With DFT (r2SCAN), we obtain for paraelectric SBT (space group I4/mmm) (-2% biaxial strain in the (001) plane) a theoretical band-gap energy of 2.63 eV. Measurements on unstrained SrBi2Ta2O9 (Cmc21) find a band gap of 3.94 eV (photoconductivity).
Calculations on PbBiO2Cl (space group Cmcm) (-1% biaxial strain in the (100) plane) with TPSS yield a theoretical band-gap energy of 2.00 eV. In the lab, PbBiO2Cl (Cmcm) shows an optical gap of 2.45 eV (at an unstated temperature, by diffuse reflectance, on a powder).
Calculations on AlGaAsP (space group Pmm2) (+1.2% biaxial strain in the (010) plane) with DFT (PBE) yield a theoretical band-gap energy of 1.31 eV.
Calculations on GeSi₃ (space group P3m1) with GW (G0W0 from PBE) yield a theoretical band-gap energy of 0.88 eV.
Calculations on LaLuO₃ (lanthanum lutetium oxide) (space group P3m1) (on the lattice of LaScO3) with HSE03 yield a theoretical band-gap energy of 5.38 eV. In the lab, unstrained LaLuO3 (perovskite, Pnma) shows an optical gap of 5.6 eV.
Calculations on SiBr₄ (tetrabromosilane) (space group P4̄3m) with r2SCAN+D3(BJ) yield a theoretical band-gap energy of 4.01 eV.
With PBE0@PBE, we obtain for Zr2N2O (space group P21/m) (-1.5% biaxial strain in the (001) plane) a theoretical band-gap energy of 2.83 eV.
Calculations on a 2D form of In₂TeSe (+2% uniaxial strain in its plane, at right angles to a shortest lattice vector, other dimensions held) with hybrid DFT (HSE06) yield a theoretical band-gap energy of 1.85 eV.
Calculations on cubic tungsten(VI) oxide with WC yield a theoretical band-gap energy of 0.56 eV. Experiment gives WO3 (P21/c) a band gap of 2.8 eV (n-type).
With rev-vdW-DF2, we obtain for rock-salt tin monoselenide (-0.75% biaxial strain in the (001) plane) a theoretical band-gap energy of 0.00 eV. Measurements on unstrained SnSe (orthorhombic Pnma layered) find a band gap of 0.94 eV (powder, 300 K, diffuse reflectance).
Calculations on TiPtS₂Se₂ (space group P2/m) (on the lattice of HfPtS2Se2) with optB88-vdW yield a theoretical band-gap energy of 0.24 eV.
With DFT (PBEsol), we obtain for intermetallic TiAu₂ (space group I4/mmm) (+1.6% biaxial strain in the (001) plane) a theoretical band-gap energy of 0.00 eV.
With r2SCAN0, we obtain for InGa₃SeS₃ (space group P3m1) (-2% uniaxial strain along [0001]) a theoretical band-gap energy of 2.82 eV.
Calculations on WMoS₄ (tungsten molybdenum sulfide) (space group P6̄m2) (+1.5% biaxial strain in the (0001) plane) with PBE+D3(BJ) yield a theoretical band-gap energy of 0.69 eV. Experimentally, unstrained WMoS4 (alloy, P63/mmc) has a band gap of 1.4 eV (photoluminescence at ambient conditions).
Calculations on Al₃P₂As (space group I4̄m2) with DFT (PBE) yield a theoretical band-gap energy of 1.48 eV.
Calculations on Zn₂SSe (space group P3m1) (P3m1 order with 25% unlike pairs) with PBE+D4 yield a theoretical band-gap energy of 1.30 eV.